DFT results

CsCl-type RuAl; PBE; density of states within about 0.4 eV of the Fermi level 0.729 states/eV per atom
Ga in Cmce, at 20 GPa; PBEsol; change in volume -18.12 %
TiTaNbC3 in I4mm; PET-OMat-S (machine-learned potential) (remark: without LO-TO splitting); highest zone-center phonon 666 cm⁻¹
LaNi$_2$P$_2$ in I4/mmm; r2SCAN; density of states within about 0.2 eV of the Fermi level 0.349 states/eV per atom
B1 TaC; r2SCAN (remark: without LO-TO splitting); highest zone-center phonon 541 cm⁻¹
HfWVC$_2$ in R3m; SevenNet-0 (machine-learned potential) (remark: without LO-TO splitting); highest zone-center phonon 646 cm⁻¹
CaF2-type CoSi$_2$, -2% uniaxial strain along [001]; GFN1-xTB (tight binding); energy relative to the unstrained cell 1.771 meV/atom; uniaxial stress, positive in tension -2.135 GPa
antifluorite K$_2$S; PBEsol; longitudinal speed of sound in a polycrystal 4.281 km/s; transverse speed of sound in a polycrystal 2.329 km/s; elastic Debye temperature 242.2 K
cristobalite-type BPO$_4$, at 16 GPa; PBEsol; bulk modulus 121 GPa; vs measured: BPO4 (I-4): bulk modulus 56 GPa (powder, high-pressure X-ray diffraction)
YScIn2N4 in P4mm; r2SCAN; calculated smallest direct gap 1.074 eV
cubic BAs in F-43m; GW (G₀W₀@PBE); calculated band gap 1.69 eV; vs measured: band gap 1.82 eV (cubic (zinc blende), single crystal, 300 K, UV-visible absorption)
8H-SiC, started as P63mc (form 1); LDA; formation energy -0.27 eV per atom; vs measured: SiC (phase not stated): formation enthalpy -65.3 kJ/mol, or -0.338 eV/atom (298 K, marked uncertain)
fcc Ca, -3% biaxial strain in the (001) plane; r2SCAN; volume 42.0 Å³ per atom; vs measured: unstrained Ca (Fm-3m): volume 43.63 Å³/atom (299 K, diffraction)
sphalerite (ZnS), at 1.5 GPa; r2SCAN; hole mass (harmonic mean over directions) 0.395 m_e; vs measured: ZnS (zincblende, F-43m) at ambient pressure: hole mass 0.59 m_e (300 K)
ε-FeSi, at 1.5 GPa; optB88-vdW; calculated band gap 0.20 eV; vs measured: FeSi (B20, P213) at ambient pressure: band gap 0.06 eV (approximate value)
Be in P6$_3$/mmc, +1.5% biaxial strain in the (10-10) plane; PBE; density of states within about 0.2 eV of the Fermi level 0.062 states/eV per atom; Drude plasma energy (mean over directions) 5.457 eV; resistivity times mean free path, ρλ (mean over directions) 20.60 10⁻¹⁶ Ω m²; energy relative to the unstrained cell 3.482 meV/atom; mean in-plane stress, positive in tension 4.720 GPa
cuprite Cu$_2$O; PBEsol; lattice constant a 4.232 Å; density 6.269 g/cm³; mean distance to the nearest neighbour 1.833 Å; shortest distance from O to its first shell of neighbours 1.833 Å; longest distance from O to its first shell of neighbours 1.833 Å; vs measured: a = 4.27 Å (cubic, 300 K), density 6 g/cm³ (cubic)
TiSiC2 in P3m1; MACE-MPA-0 (machine-learned potential) (remark: without LO-TO splitting); highest zone-center phonon 637 cm⁻¹
NaCl-type SrO; revPBE+D3(BJ); volume 17.5 Å³ per atom; vs measured: volume 14.99 Å³/atom (diffraction)
antiperovskite Sc$_3$AlC; PBEsol; formation energy -0.63 eV per atom
Sr2CaNSb in P4/mmm; PET-OMAD-S (machine-learned potential); bulk modulus 53 GPa
fluorite CaF$_2$; LDA; electron effective mass 0.55 electron masses
ScAlN$_2$ in P3m1; PBEsol; shear modulus (Hill average) 62.51 GPa; Young's modulus (Hill average) 166.3 GPa; elastic constant C11 271.4 GPa; elastic constant C12 125.8 GPa; elastic constant C13 133.1 GPa